PBE predicts that RbN2 in I4/mmm has a lowest zone-center optical phonon frequency (negative if imaginary) of 154.9 cm⁻¹. Experiment gives HfO2 (phase not stated) a Poisson's ratio of 0.2. PBEsol predicts that rutile HfO2 in P4_2/mnm has an elastic stiffness coefficient c33 of 473.6 GPa, an elastic stiffness coefficient c44 of 102.7 GPa and a Poisson's ratio (Voigt–Reuss–Hill average) of 0.299. PBEsol gives In2AlNSb2 in P3m1 (P = 2 GPa) a volume per atom of 24.7 A^3/atom. rev-vdW-DF2 predicts that TaSiCSn in P3m1 has an electronic density of states near the Fermi level (within about 0.4 eV) of 0.681 states/eV per atom. In the lab, Mn2P (hexagonal, P-62m) shows an ordered moment of 1.68 μB (for Mn, 4.2 K, Mn II site). PBEsol predicts that Mn2P in P-62m (ferromagnetic configuration) has a spin polarization P close to the Fermi level of 40.97 % and a max. atomic spin moment ms of 2.547 μB. PBEsol gives InAlO3 in Cm a calculated minimum vertical band gap of 2.097 eV. RPBE predicts that CdScInO4 in R3m (+3% uniaxial strain along [0001], other dimensions held) has a reciprocal of the direction-averaged inverse hole effective mass of 2.409 mₑ. PBE gives InGa3N4 in Amm2 ((010) biaxial strain, ε = -1.5%) an electron effective mass of 0.09 mₑ. PET-OMat-S (machine-learned potential) predicts that MgHf11Si8 in P4/m has a volume per atom of 18.0 A^3/atom. PBEsol gives Li2AgIn in F-43m (remark: without LO-TO splitting) a top zone-centre optical mode of 353 cm⁻¹. PBEsol gives wurtzite MgSe in P63mc (remark: without LO-TO splitting) a top zone-centre optical mode of 289 cm⁻¹. MACE-MPA-0 (machine-learned potential) gives LaYTe3 in P3m1 an elastic stiffness coefficient c44 of 21.83 GPa, a Poisson's ratio (Voigt–Reuss–Hill average) of 0.382, a longitudinal sound velocity vl (polycrystalline) of 3.064 km/s, a shear sound speed (polycrystalline) of 1.339 km/s and a Debye temperature from elastic wave velocities of 136.7 K. GFN1-xTB (tight binding) predicts that Ru ((11-20) biaxial strain, ε = -3.6%) (remark: without LO-TO splitting) has a top zone-centre optical mode of 282 cm⁻¹. HSE06@PBE gives GeSiO4 in Pmn21 a calculated minimum vertical band gap of 4.875 eV. In experiments on Si0.5Ge0.5 (diamond-type random alloy, Fd-3m), the highest zone-centre phonon is 490 cm⁻¹ (film, 300 K, Raman scattering). r²SCAN predicts that SiGe in I-4m2 (+1% uniaxial strain parallel to [110]) (remark: without LO-TO splitting) has a top zone-centre optical mode of 476 cm⁻¹. In experiments on SnO2 (P42/mnm), the refractive index is 1.997 (at 589 nm). In experiments on SnO2 (rutile, P42/mnm), the electronic permittivity is 3.9. PBE predicts that anatase-type SnO2 in I41/amd has a lowest zone-center optical phonon frequency (negative if imaginary) of 141.6 cm⁻¹, an average ε∞ of 4.311 and a mean long-wavelength refractive index of 2.076.